Computed values

We ran PBE+D3(BJ) on monoclinic S4 Sn1 Ta1 [P2/m, No. 10] and found that its volume is 21.3 Å³ per atom.
As measured, unstrained BaCl2 (Fm-3m) has a volume of 32.95 Å³/atom (diffraction). We ran PBEsol on BaCl2 [P-62m] (-1% uniaxial strain along [11-20]) and found that its volume is 28.0 Å³ per atom.
When orthorhombic Ba1 O6 Sr1 Ti2 [Amm2, No. 38] (-1.5% [001] uniaxial strain) is calculated with PET-MAD-S 1.6 (machine-learned potential), the volume is 12.3 Å³ per atom.
We ran PBEsol on tetragonal B2 C1 La1 Ni2 [I4/mmm, No. 139] and found that its volume is 11.4 Å³ per atom.
We ran MACE-MPA-0 (machine-learned potential) on monoclinic Mo3 Ni1 [P2/m, No. 10] and found that its volume is 14.5 Å³ per atom.
When Ge2CO2 [I-4m2] is calculated with LDA, the volume is 11.4 Å³ per atom.
When MoReS4 [P-6m2] is calculated with LDA, the volume is 16.5 Å³ per atom.
We ran EAM (force field) on hexagonal Co2 Fe1 Ni1 [P-6m2, No. 187] and found that its volume is 11.1 Å³ per atom.
As measured, ScFe2 (Fd-3m) has a volume of 14.53 Å³/atom (diffraction). We ran PBEsol on MgZn2-type ScFe2 (magnetic moments reversed on every other (11-20) plane) and found that its volume is 13.0 Å³ per atom.
We ran MACE-MPA-0 (machine-learned potential) on tetragonal Li4 N2 Pb1 [I41/amd, No. 141] and found that its volume is 13.7 Å³ per atom.
When trigonal Pt1 S6 Sn2 [P-3m1, No. 164] is calculated with PBE+D3(BJ), the volume is 20.8 Å³ per atom.
We ran LDA on rhombohedral N2 Sn1 Zn1 [R3m, No. 160] and found that its volume is 13.1 Å³ per atom.
We ran PET-MAD-S 1.6 (machine-learned potential) on GaAl7P8 [Pm] and found that its volume is 20.6 Å³ per atom.
We ran PET-MAD-S 1.6 (machine-learned potential) on Zn2SSe [P3m1] and found that its volume is 21.2 Å³ per atom.
When monoclinic Lu1 O8 Ta2 Y1 [P2, No. 3] (+1.2% (010) biaxial strain) is calculated with r²SCAN, the volume is 12.3 Å³ per atom.
When cubic N4 Nb1 Ti3 [Pm-3m, No. 221] is calculated with WC, the volume is 9.8 Å³ per atom.